crystal & space group & case & theory & result & experiment \\
\hline
Ag2RbAsS4 & I-42m, #121 & - & r2SCAN+rVV10 & computed electronic band gap 1.0 eV & - \\
Hg2MgTe3 & Cc, #9 & - & Boltzmann equation in r2SCAN & max-to-min anisotropy ratio of the phonon thermal conductivity at room temperature from r²SCAN BTE calculations 1.18; worst-direction phonon thermal conductivity k_ph at room temperature (Boltzmann transport, r2SCAN) 0.51 W/m-K; r2SCAN Boltzmann-equation mean phonon linewidth relative to frequency at room temperature 7.07 %; average lattice thermal conductivity at room temperature (r2SCAN) 0.54 W/m-K & - \\
Li4Co3FeP4O16 & Pm, #6 & - & r2SCAN+U & E_f -2.3 eV/atom & - \\
orthorhombic zinc silicon nitride (100) & Pna2_1, #33 & - & r2SCAN+rVV10 & ionization energy 5.7 eV & - \\
VPrSrO4 (110) & I4mm, #107 & - & r²SCAN & surface energy σ 1.1 J/m² & - \\
Sc3HfO & P4/mmm & (112) surface & r2SCAN+rVV10 & surface energy σ 1.6 J/m² & - \\
BeZn3O4 & I-42m, #121 & - & r2SCAN, harmonic & min. optical phonon freq. at Γ (DFT-r2SCAN, neg. if imag.) 145 cm-1; highest optical phonon frequency at the Gamma point calculated with r2SCAN without LO/TO splitting 673 cm-1; lowest cell-doubling phonon frequency (r2SCAN, negative if imaginary) 87 cm-1; r²SCAN minimum phonon frequency (negative if imaginary, otherwise set to 0) 0 cm-1; highest frequency in the r²SCAN phonon dispersion 790 cm-1; centre of gravity of the r²SCAN vibrational density of states 388 cm-1 & - \\
β-gallium selenide & P6_3/mmc, #194 & - & r2SCAN+rVV10 & a-axis lattice thermal conductivity at room temperature (r2SCAN, phonon BTE) 26.69 W/m-K; b-axis lattice thermal conductivity at room temperature from the Boltzmann transport equation with r2SCAN 26.69 W/m-K; r2SCAN BTE lattice thermal conductivity along c at room temperature 1.89 W/m-K; Λ_50 at room temperature (phonon BTE, r2SCAN) 137.8 nm; direction-averaged phonon thermal conductivity of the isotopically pure crystal at room temperature from the Boltzmann transport equation with r2SCAN 19.39 W/m-K; four-phonon contribution to the total scattering rate of heat-carrying phonons at room temperature (BTE, r2SCAN) 9.3 % & GaSe (P-6m2): thermal conductivity 2 W/(m K) (single crystal, along c, 300 K, read from curves of Guseinov & Rasulov 1966); GaSe (phase not stated): thermal conductivity 9 W/(m K) (in the basal plane) \\
Na2HgO2 & I4/mmm & (211) surface & r2SCAN+rVV10 & surface energy σ 0.6 J/m² & - \\
BeNi2Si & Fm-3m, #225 & - & r²SCAN & elastic shear modulus 81 GPa; elastic modulus 217 GPa & - \\
BeMgS2 & I-42d, #122 & - & r²SCAN & bulk elastic modulus 76 GPa & - \\
Zn2Zr4O & Fd-3m, #227 & - & r²SCAN & net magnetization 0.0 μB per atom & - \\
Fe8Co2Si & C2/m & (401) surface & r²SCAN & surface energy σ 2.4 J/m² & - \\
Cu6DyNaO8 & Pm-3, #200 & - & r2SCAN+U & elastic shear modulus 56 GPa; elastic modulus 152 GPa & - \\
SrTiTeO6 & P312 & (0001) surface & r²SCAN & surface energy σ 0.9 J/m² & - \\
BiLuO3 & R3c, #161 & - & r2SCAN with independent particles and HSE06's gap, at long wavelengths & Δn(ω→0) in the IPA 0.012; long-wavelength refractive index (IPA) 2.14 & - \\